Computed values

Calculations on Tb2S3 (space group R-3c) with HSE (remark: 4f levels left out) yield a calculated band-gap energy of 3.3 eV.

With HSE, we obtain for ThPbCl8 (space group Cm) a calculated band-gap energy of 4.0 eV.

With HSE, we obtain for RhI2Br (space group C2/m) a calculated band-gap energy of 1.8 eV.

With r2SCAN+rVV10, we obtain for V2NbKO8 (space group C2/m) a calculated band-gap energy of 2.6 eV.

Calculations on ScLiRb2Sb2 (space group P-4m2) with HSE yield a calculated band-gap energy of 1.9 eV.

With HSE, we obtain for SnGe2P4 (space group I-4) a calculated band-gap energy of 0.9 eV.

With HSE, we obtain for In2PdI8 (space group C2/m) a calculated band-gap energy of 1.8 eV.

With HSE, we obtain for TcNbSrKO6 (space group F-43m) a calculated band-gap energy of 1.3 eV.

When TaYO4 (P2/c) is measured, the optical gap is 5.1 eV (at an unstated temperature, from absorption and luminescence, on a powder). Calculations on M'-TaYO4 with r2SCANh yield a calculated band-gap energy of 5.5 eV.

Calculations on NaLiAl2Te4 (space group I4) with HSEsol yield a calculated band-gap energy of 1.9 eV.

Calculations on NaN3 (space group Pnnm) with HSE yield a calculated band-gap energy of 5.8 eV.

Calculations on OsInBa2O6 (space group Fm-3m) with HSE yield a calculated band-gap energy of 2.4 eV.